Calculations on CuAgBi (P63mc) with PET-OMAD-S (machine-learned potential) (remark: doubtful: it relaxed to a cell whose proportions differ from the given one's by over 8%; without LO-TO splitting) yield a highest optical phonon frequency at Γ of 160 cm-1.
With GAM, we obtain for GaAl<sub>3</sub>P<sub>2</sub>Sb<sub>2</sub> (R3m) (+2.4% shear strain between [11-20] and [1-100]) (remark: without LO-TO splitting) a highest optical phonon frequency at Γ of 421 cm-1.
Calculations on TiLi (P4/nmm) with HSE (remark: without LO-TO splitting) yield a highest optical phonon frequency at Γ of 334 cm-1.
With PET-OMat-S (machine-learned potential), we obtain for CsSbCl<sub>6</sub> (R-3) (remark: without LO-TO splitting) a highest optical phonon frequency at Γ of 308 cm-1.
With GGA-PBEsol, we obtain for CdZnHg<sub>4</sub>Se<sub>4</sub>Te<sub>2</sub> (Cm) (at 4 GPa) (remark: without LO-TO splitting) a highest optical phonon frequency at Γ of 245 cm-1.
With PET-MAD-S 1.6 (machine-learned potential), we obtain for MgZn4Te5 (I-4m2) (remark: without LO-TO splitting) a highest optical phonon frequency at Γ of 301 cm-1.
Calculations on L12 Pt3Ag (Pm-3m) (-1% uniaxial strain along [110]) with EAM (force field) (remark: without LO-TO splitting) yield a highest optical phonon frequency at Γ of 192 cm-1.
With GGA-PBEsol, we obtain for MgCdZn (Imma) (remark: without LO-TO splitting) a highest optical phonon frequency at Γ of 247 cm-1.
With HSE, we obtain for BeZn<sub>4</sub>S<sub>5</sub> (I-4m2) (+2.4% biaxial strain in the (001) plane, other dimensions held) (remark: without LO-TO splitting) a highest optical phonon frequency at Γ of 539 cm-1.
Calculations on P2S3 (Pmn21) with HSE06+D3(BJ) (remark: without LO-TO splitting) yield a highest optical phonon frequency at Γ of 533 cm-1.
With GGA-PBEsol, we obtain for Sc2RhSn (P4/mmm) (remark: without LO-TO splitting) a highest optical phonon frequency at Γ of 250 cm-1.
With GGA-PBEsol, we obtain for monoclinic LaNbO<sub>4</sub> (+2.4% biaxial strain in the (001) plane) (remark: without LO-TO splitting) a highest optical phonon frequency at Γ of 788 cm-1. In experiments on unstrained LaNbO4 (monoclinic fergusonite, C2/c), the highest zone-centre phonon is 803.4 cm⁻¹ (powder, 300 K, Raman spectroscopy).
With r²SCAN, we obtain for RbIrTe<sub>2</sub> (P6<sub>3</sub>/mmc) (on the lattice of CsIrTe2) (remark: without LO-TO splitting) a highest optical phonon frequency at Γ of 169 cm-1.
Calculations on Rb2PbZnF6 (Fm-3m) (at 5 GPa) with r²SCAN (remark: without LO-TO splitting) yield a highest optical phonon frequency at Γ of 544 cm-1.
With PET-OMat-S (machine-learned potential), we obtain for W<sub>2</sub>GeC (P6<sub>3</sub>/mmc) (remark: without LO-TO splitting) a highest optical phonon frequency at Γ of 585 cm-1.
Calculations on FrInO<sub>2</sub> (I-42d) (+1% uniaxial strain along [100]) with r²SCAN (remark: without LO-TO splitting) yield a highest optical phonon frequency at Γ of 685 cm-1.
With r²SCAN, we obtain for LiTlCl<sub>2</sub> (Cmcm) (+1.5% biaxial strain in the (010) plane) (remark: without LO-TO splitting) a highest optical phonon frequency at Γ of 361 cm-1.
With GGA-PBEsol, we obtain for TiMo<sub>3</sub>Ga<sub>2</sub>C<sub>2</sub> (P3m1) (remark: without LO-TO splitting) a highest optical phonon frequency at Γ of 689 cm-1.
With GGA-PBEsol, we obtain for BaIr<sub>2</sub>Ni (R3m) (remark: without LO-TO splitting) a highest optical phonon frequency at Γ of 242 cm-1.
With r²SCAN, we obtain for MoFe<sub>3</sub> (I4/mmm) (remark: doubtful: it relaxed to a cell whose proportions differ from the given one's by over 8%; without LO-TO splitting) a highest optical phonon frequency at Γ of 312 cm-1.
With GGA-PBEsol, we obtain for RbTcF<sub>6</sub> (Fm-3m) (remark: without LO-TO splitting) a highest optical phonon frequency at Γ of 660 cm-1.
Calculations on Pd<sub>5</sub>Zn (Cmmm) with r²SCAN (remark: without LO-TO splitting) yield a highest optical phonon frequency at Γ of 216 cm-1.
With MACE-MPA-0 (machine-learned potential), we obtain for Hf<sub>2</sub>CrN<sub>3</sub> (Immm) (remark: without LO-TO splitting) a highest optical phonon frequency at Γ of 510 cm-1.
With GGA-PBEsol, we obtain for TaPdZn<sub>2</sub> (P4/mmm) (remark: without LO-TO splitting) a highest optical phonon frequency at Γ of 221 cm-1.